Calculated properties

Ge$_3$SnSeTe$_3$ (No. 123) / r2SCAN meta-GGA / density: 6.098 g/cm³ / mean distance to the nearest neighbour: 2.898 Å / lattice constant a: 4.257 Å / lattice constant c: 12.00 Å / mean distance from the Ge site to its 6 nearest neighbours: 2.996 Å
TeSe$_3$O$_8$ (No. 40) / r²SCAN+D3(BJ) / density: 4.535 g/cm³ / mean distance to the nearest neighbour: 1.718 Å / lattice constant a: 5.136 Å / lattice constant b: 11.88 Å / lattice constant c: 11.82 Å / mean distance from Se to its 3 nearest neighbours: 1.744 Å
La2Mn4AlGa3C2 (I4mm) / r2SCAN meta-GGA / density: 6.487 g/cm³ / mean distance to the nearest neighbour: 2.365 Å / lattice constant a: 5.818 Å / lattice constant c: 11.46 Å / mean distance from Al to its 4 nearest neighbours: 2.583 Å / mean distance from Ga to its 4 nearest neighbours: 2.577 Å
Zr$_4$SiC$_2$S (No. 187) / r2SCAN meta-GGA / density: 5.866 g/cm³ / mean distance to the nearest neighbour: 2.430 Å / lattice constant a: 3.376 Å / lattice constant c: 12.88 Å / mean distance from the Zr site to its 3 nearest neighbours: 2.320 Å
Sr$_2$GaGe (No. 38) / r2SCAN meta-GGA / density: 4.415 g/cm³ / mean distance to the nearest neighbour: 2.974 Å / lattice constant a: 4.290 Å / lattice constant b: 4.716 Å / lattice constant c: 11.81 Å / mean distance from the Sr site to its 7 nearest neighbours: 3.352 Å
CdCrSn (No. 129) / r²SCAN+rVV10 / density: 7.427 g/cm³ / mean distance to the nearest neighbour: 2.852 Å / lattice constant a: 4.352 Å / lattice constant c: 6.683 Å / mean distance from the Cr site to its 12 nearest neighbours: 2.960 Å
InGaAlBSb$_4$ (No. 82) / r2SCAN meta-GGA / density: 5.386 g/cm³ / mean distance to the nearest neighbour: 2.475 Å / lattice constant a: 6.039 Å / lattice constant c: 11.99 Å / mean distance from the Sb site to its first shell of neighbours: 2.330 Å
Hg$_7$S$_2$Te$_5$ (No. 160) / r2SCAN meta-GGA / density: 7.638 g/cm³ / mean distance to the nearest neighbour: 2.724 Å / lattice constant a: 4.523 Å / lattice constant c: 77.53 Å / mean distance from the Hg site to its 4 nearest neighbours: 2.773 Å
Mg$_2$Sc$_2$S$_2$Se$_3$ (No. 164) / HSE06+D3 / density: 3.292 g/cm³ / mean distance to the nearest neighbour: 2.506 Å / lattice constant a: 3.983 Å / lattice constant c: 16.14 Å / mean distance from the Sc site to its 4 nearest neighbours: 2.519 Å
Pb2ZnSSe2 (Imm2) / r2SCAN meta-GGA / density: 7.447 g/cm³ / mean distance to the nearest neighbour: 2.764 Å / lattice constant a: 3.997 Å / lattice constant b: 5.972 Å / lattice constant c: 12.51 Å / mean distance from the Zn site to its 6 nearest neighbours: 2.749 Å
Cu$_3$Al$_2$ (No. 139) / r2SCAN meta-GGA / density: 6.472 g/cm³ / mean distance to the nearest neighbour: 2.528 Å / lattice constant a: 3.010 Å / lattice constant c: 13.85 Å / mean distance from the Cu site to its 14 nearest neighbours: 2.703 Å [expt.: Cu3Al2 (δ): density = 6.25 g/cm³]
Sc$_4$Cu$_3$Ru (No. 229) / DFT (PBEsol) / density: 5.984 g/cm³ / mean distance to the nearest neighbour: 2.770 Å / lattice constant a: 6.396 Å / mean distance from Ru to its 8 nearest neighbours: 2.770 Å / mean distance from Cu to its 8 nearest neighbours: 2.770 Å
BaSr$_3$ZnAu (No. 25) / r2SCAN meta-GGA / density: 4.654 g/cm³ / mean distance to the nearest neighbour: 3.335 Å / lattice constant a: 5.477 Å / lattice constant b: 5.569 Å / lattice constant c: 7.750 Å / mean distance from Sr to its 4 nearest neighbours: 3.365 Å
Au$_2$CuPd$_2$Sn (No. 160) / DFT (PBEsol) / density: 12.89 g/cm³ / mean distance to the nearest neighbour: 2.584 Å / lattice constant a: 4.328 Å / lattice constant c: 18.80 Å / mean distance from the Pd site to its first shell of neighbours: 2.756 Å
Ba$_2$Ag$_5$SbSe$_5$S (No. 8) / r2SCAN meta-GGA / density: 6.323 g/cm³ / mean distance to the nearest neighbour: 2.748 Å / lattice constant a: 14.15 Å / lattice constant b: 4.351 Å / lattice constant c: 11.66 Å / β of the conventional cell: 94.64 °
Cd$_3$HgZn$_3$Te$_7$ (No. 160) / r2SCAN meta-GGA / density: 5.962 g/cm³ / mean distance to the nearest neighbour: 2.725 Å / lattice constant a: 4.497 Å / lattice constant c: 77.64 Å / mean distance from the Te site to its 4 nearest neighbours: 2.762 Å
TaMo$_4$ (No. 166) / r2SCAN meta-GGA / density: 11.70 g/cm³ / mean distance to the nearest neighbour: 2.729 Å / lattice constant a: 4.493 Å / lattice constant c: 13.75 Å / mean distance from the Ta site to its 14 nearest neighbours: 2.933 Å
TaW$_3$Nb$_2$ (No. 35) / r2SCAN meta-GGA / density: 15.07 g/cm³ / mean distance to the nearest neighbour: 2.752 Å / lattice constant a: 3.211 Å / lattice constant b: 4.562 Å / lattice constant c: 13.81 Å / mean distance from the Nb site to its first shell of neighbours: 2.962 Å
InB$_4$PSb$_2$As$_2$ (No. 1) / r2SCAN meta-GGA / density: 5.607 g/cm³ / mean distance to the nearest neighbour: 2.149 Å / lattice constant a: 5.188 Å / lattice constant b: 6.293 Å / lattice constant c: 6.322 Å / mean distance from Sb to its 3 nearest neighbours: 2.299 Å
Na$_2$Ni$_3$Se$_4$ (No. 69) / r2SCAN meta-GGA / density: 4.879 g/cm³ / mean distance to the nearest neighbour: 2.515 Å / lattice constant a: 5.538 Å / lattice constant b: 10.92 Å / lattice constant c: 12.11 Å / mean distance from Ni to its 4 nearest neighbours: 2.317 Å
Pb2Sn2Te3Se (Cm) / r2SCAN meta-GGA / density: 7.154 g/cm³ / mean distance to the nearest neighbour: 3.089 Å / lattice constant a: 15.01 Å / lattice constant b: 4.494 Å / lattice constant c: 7.789 Å / β of the conventional cell: 100.2 °
MgHg$_2$O$_3$ (No. 25) / r2SCAN meta-GGA / density: 8.564 g/cm³ / mean distance to the nearest neighbour: 2.059 Å / lattice constant a: 3.430 Å / lattice constant b: 10.80 Å / lattice constant c: 4.958 Å / mean distance from the Hg site to its 4 nearest neighbours: 2.268 Å
Na$_2$PbSnCl$_6$ (No. 146) / HSE06 hybrid DFT / density: 3.272 g/cm³ / mean distance to the nearest neighbour: 2.730 Å / lattice constant a: 7.335 Å / lattice constant c: 19.10 Å / mean distance from the Pb site to its 6 nearest neighbours: 2.943 Å
CsCl-type ZnMn / r2SCAN meta-GGA / density: 6.998 g/cm³ / mean distance to the nearest neighbour: 2.647 Å / lattice constant a: 3.056 Å / mean distance from the Zn site to its 8 nearest neighbours: 2.647 Å [expt.: a = 3.07 Å (diffraction)]